DFT results

DFT (PBEsol) predicts that D022 NbAl3 [I4/mmm] has a crystallographic density Dx of 4.609 g/cm3, a mean nearest-neighbor separation of 2.704 Å, a unit cell dimension a of 3.824 Å, a lattice constant c of 8.568 Å and an average distance from the Nb site to its 12 nearest neighbors of 2.815 Å. In the lab, NbAl3 (I4/mmm) shows a = 3.832, c = 8.597 Å (D0_22, polycrystal, about 0.9 at.% Ni dissolved, X-ray diffraction). In the lab, NbAl3 (DO22, I4/mmm) shows a density of 4.5 g/cm³ (approximate).

PET-MAD-S 1.6 (machine-learned potential) gives HfWSi [P3m1, trigonal] a Hill shear modulus of 59.48 GPa, a VRH-averaged elastic modulus E of 158.2 GPa, an elastic constant C11 of 216.0 GPa, an elastic constant C12 of 83.67 GPa, an elastic constant C13 of 148.0 GPa and an elastic constant C33 of 253.5 GPa.

DFT (r2SCAN) predicts that TiW2 [I4/mmm, tetragonal] has an orientation-averaged ρλ product of 7.079 10⁻¹⁶ Ω m², a basal-plane ρλ of 5.762 10⁻¹⁶ Ω m², a ρ × λ parallel to the c axis of 13.05 10⁻¹⁶ Ω m², a Poisson's ratio νH in the Hill approximation of 0.400, an aggregate compressional wave velocity VP of 4.446 km s⁻¹ and a transverse elastic wave velocity in the polycrystal of 1.815 km s⁻¹.

PBEsol+D3(BJ) predicts that stishovite (SiO2) has a volume of 7.8 A^3/atom. Measurements on it find a volume of 7.75 Å³/atom (diffraction).

DFT (PBEsol) gives SrHgO2 [R-3m] (remark: without LO-TO splitting) a highest Γ-point phonon frequency of 650 cm⁻¹.

MACE-MPA-0 (machine-learned potential) predicts that TiNb2Ru3 [P4/mmm, tetragonal] has a heat of formation of -0.39 eV/atom.

PET-OMat-S (machine-learned potential) gives InGa2P2As [P3m1] a Hill shear modulus of 36.10 GPa, a VRH-averaged elastic modulus E of 90.88 GPa, an elastic constant C11 of 115.3 GPa, an elastic constant C12 of 38.11 GPa, an elastic constant C13 of 32.18 GPa and an elastic constant C33 of 129.4 GPa.

DFT (PBEsol) gives NiB [Cmcm] an average DOS within approximately ±0.2 eV of the Fermi level of 0.283 states/eV per atom, a Fermi-surface average of vF of 4.780 10⁵ m/s, a ħω_p (directional average) of 4.906 eV and an orientation-averaged ρλ product of 11.07 10⁻¹⁶ Ω m².